Computed values

LDA (VWN) predicts that rutile hafnium(IV) oxide (remark: doubtful: it includes the strain energy of another functional's geometry) has an energy relative to the Pca21 phase of 63.46 meV atom⁻¹.
PBE+D3(BJ) gives YMoSe₃ (#156) (+2.4% (0001) biaxial strain) a cell length a of 4.039 Å, a unit-cell edge length c of 9.310 Å, a D_calc of 5.324 g/cm3, an average nearest-neighbor distance of 2.566 Å, a smallest first-neighbour distance of molybdenum of 2.430 Å and a distance from Mo to its farthest first-shell neighbor of 2.464 Å.
PET-OMat-S (machine-learned potential) predicts that MnZnPI (Cm) (+0.75% biaxial strain in the (010) plane) has an atomic volume of 27.3 A^3/atom.
PBE predicts that In₂BAsSb₂ (#6) has a formation energy of 0.20 eV/atom.
As measured, VC (Fm-3m) has a = 4.17 Å (B1) and a density of 5.649 g/cm³ (cubic). r2SCAN gives rock-salt vanadium(IV) carbide (#225) a cell length a of 4.148 Å, a D_calc of 5.858 g/cm3, an average nearest-neighbor distance of 2.074 Å, a smallest first-neighbour distance of carbon of 2.074 Å and a distance from C to its farthest first-shell neighbor of 2.074 Å.
In the lab, Au (P63/mmc) shows a volume of 17.77 Å³/atom (diffraction). PET-OMAD-S (machine-learned potential) gives hcp gold an atomic volume of 17.0 A^3/atom.
PBEsol gives GeSiO₄ (#216) (remark: doubtful) an orientationally averaged effective hole mass (harmonic average) of 1.700 m0.
SevenNet-l3i5 (machine-learned potential) predicts that Ga₄P₃As (#115) (-1.6% (001) biaxial strain) has a total energy per atom referenced to zero strain of 3.581 meV atom⁻¹ and a mean in-plane stress σ∥ (positive = tensile) of -1.685 GPa.
HSE06@PBE predicts that MgZnSe₂ (#160) (+1.5% equibiaxial strain in (0001), other strain components zero) has a calculated bandgap of 2.62 eV.
PBE gives alpha-anhydrous beryllium sulfate (under 2 GPa pressure) a lowest zone-center optical phonon frequency (negative if imaginary) of 182.0 1/cm and an average ε∞ of 2.439.
PBE predicts that tetragonal monostrontium ruthenate (#140) (+2% (001) biaxial strain) has a (001) out-of-plane strain of -1.519 %.
Experimentally, CaSi2 (R-3m) has a density of 2.5 g/cm³ (298 K). PBEsol predicts that calcium disilicide (#225) has a D_calc of 2.318 g/cm3, an average nearest-neighbor distance of 2.819 Å, a cell length a of 6.509 Å and a shortest Ca–X distance (X any atom) of 2.819 Å.